compound  symmetry  case  theory  calculated band-gap energy [eV]  observed
monoclinic Ag$_4$Au$_2$NiPt  No. 6  (1,1) superlattice  DFT (r2SCAN)  0.00  -
Cd3Mg3SeSTe4  Cm  superlattice period 1 + 1  DFT-PBEsol  1.14  -
orthorhombic CoSi  No. 59  -  DFT (r2SCAN)  0.00  -
hexagonal Cu$_2$O$_4$ScTl  No. 187  (2,2) superlattice  DFT (r2SCAN)  0.00  -
orthorhombic B$_3$CoHf  No. 63  -  HISS  0.00  -
trigonal Na$_2$SSeSr  No. 156  (1,1) superlattice  SCAN0  4.56  -
orthorhombic BCRu$_2$Y$_4$Zn$_2$  No. 51  (2,2) superlattice  HISS  0.00  -
MnCr  P4/nmm  2 + 2 superlattice  DFT-PBEsol  0.00  -
TiSiO4  I41/amd  -  DFT (LDA)  2.75  -
orthorhombic ordered Hf$_{0.5}$Zr$_{0.5}$Ni$_2$Si$_2$  No. 65  (1,1) superlattice  DFT (r2SCAN)  0.00  -
trigonal Co$_4$CuNiRu$_6$  No. 156  (1,1) superlattice  DFT (r2SCAN)  0.00  -
trigonal AgBa$_2$CuSb$_2$  No. 164  (2,2) superlattice  hybrid DFT (HSE06)  0.49  -
cubic GeRu  No. 221  -  hybrid DFT (HSE06)  0.00  GeRu (B20 cubic, P213): band gap = 0.15 eV (ceramic, electrical resistivity)
tetragonal AuC$_4$CuRb$_2$  No. 123  (3,3) superlattice  N12-SX  2.80  -
tetragonal Al$_4$NiPt  No. 123  (1,1) superlattice  HSEsol  0.00  -
MgLa2N2  I4/mmm  -  DFT (r2SCAN)  0.00  -
cubic CaGa$_4$La  No. 216  -  HSE12  0.00  -
tetragonal LaSn$_2$Ta$_2$  No. 139  -  WC  0.00  -
orthorhombic Au$_4$BiIn$_2$Sb  No. 38  (1,1) superlattice  WC  0.00  -
orthorhombic GeNTi$_3$  No. 63  -  hybrid DFT (HSE06)  0.00  -
tetragonal GaO$_4$P  No. 82  -  DSH  9.84  GaO4P (P3121): band gap = 7.1 eV
At$_2$Pb  -  2D slab, parallel bilayer, At-on-Pb stacking  r2SCAN+rVV10  2.19  -
orthorhombic AuNi$_2$Pd$_3$  No. 65  -  GAM  0.00  -
CdPbAsP  I212121  1 + 1 superlattice  DFT (LDA)  0.00  -
tetragonal BMoW  No. 127  (1,1) superlattice  DFT (LDA)  0.00  -
tetragonal BaLi$_2$O$_2$  No. 141  -  DFT-PBEsol  2.76  -
GeSb2Se4  -  sheet, two layers, parallel, Se over Se  r2SCAN+rVV10  0.00  -
La2Lu2SiGeO  P4/mmm  2 + 2 superlattice  HSE12s  0.00  -
TlInNd2  P4/mmm  -  DFT-PBEsol  0.00  -
tetragonal ordered SrYO$_2$I$_{0.5}$Br$_{0.5}$  No. 99  (2,2) superlattice  hybrid DFT (HSE06)  3.81  -
rhombohedral GaIrRuTi  No. 166  (2,2) superlattice  hybrid DFT (HSE06)  1.04  -
SrPtSi2Ge  I4mm  -  HSEsol  0.00  -